First-principles data

Pd-Cu-Au compound Pd5Cu4Au4 (I4/m) / HSE06 / calculated E_gap 0.00 eV
Ba2PbCeO6 (barium lead cerium oxide) (R-3) / r2SCAN / calculated E_gap 2.50 eV
V2Si2O7 (Fd-3m) / HSE06 / calculated E_gap 3.64 eV
SrTa2O11P2 (R-3m) / HSE06 / calculated E_gap 4.22 eV
Cd2Sn3O8 (cadmium tin oxide) (C2/m) / HSE06 / calculated E_gap 2.91 eV
CdAg2GeTe3Se (Cm) / HSE06 / calculated E_gap 0.64 eV
YSeF (yttrium selenide fluoride) (P-6m2) / HSE06 / calculated E_gap 2.31 eV
Mg2FeWO6 (magnesium iron tungsten oxide) (P1) / HSE06 / calculated E_gap 2.25 eV
RbCeAuSe3 (Cmcm) / HSE06 / calculated E_gap 1.38 eV
C4H10CoKN2O7 (P2/c) / HSE06 / calculated E_gap 5.22 eV
CuLaSrTe2S (Cmcm) / r²SCAN+rVV10 / calculated E_gap 0.97 eV
C12H8AgN2O4 (P2_1/c) / HSE06 / calculated E_gap 2.29 eV
KTl3Cr2O8 (potassium thallium chromium oxide) (P-3m1) / HSE06 / calculated E_gap 3.32 eV
PaGe3 (protactinium germanide) (Pm-3m) / r2SCAN / calculated E_gap 0.00 eV
WO3 (tungstic oxide) (Pm-3m) / HSE06 / calculated E_gap 1.71 eV [experiment: WO3 (P21/c): band gap 2.8 eV (n-type)]
orthorhombic barium metagermanate / GW (G0W0 from r²SCAN) / calculated E_gap 6.46 eV
BaHfN2 (P4/nmm) / GW (G0W0 from r²SCAN) / calculated E_gap 2.52 eV [experiment: band gap 2.17 eV (polycrystal, optical absorption edge)]
RaIr2As2 (radium iridium arsenide) (I4/mmm) / HSE06 / calculated E_gap 0.00 eV
Ni-Pd-Zn compound Ni2PdZn8 (C2/m) / r2SCAN / calculated E_gap 0.00 eV
BaMgO2 (barium magnesium oxide) (P4/nmm) / GW (G0W0 from r²SCAN) / calculated E_gap 5.02 eV
LaMoP2O8 (P-3m1) / HSE06 / calculated E_gap 3.62 eV
TlSO3F (Pnma) / HSE06 / calculated E_gap 6.14 eV
C16H10N2O3 (P-1) / HSE06 / calculated E_gap 4.01 eV
CaZrTeO6 (P-31c) / HSE06 / calculated E_gap 4.97 eV
LuSAt (Pmmn) / HSE06 / calculated E_gap 2.98 eV
Cs4AsH (C2/c) / HSE06 / calculated E_gap 1.21 eV
Nb2MoTe2Se4 (R3m) / HSE06 / calculated E_gap 0.00 eV
Ag2Cr2VS6 (silver chromium vanadium sulfide) (C2/m) / HSE06 / calculated E_gap 1.14 eV
Na2In2B2P4O16(OH)2 (P21/c) / HSE06 / calculated E_gap 6.38 eV
LaCu4Sb3 (lanthanum copper antimonide) (P4/mmm) / r2SCAN / calculated E_gap 0.00 eV
WSe6ICl6 (P-1) / HSE06 / calculated E_gap 1.14 eV
RbCuTe (rubidium copper telluride) (C2/m) / HSE06 / calculated E_gap 1.43 eV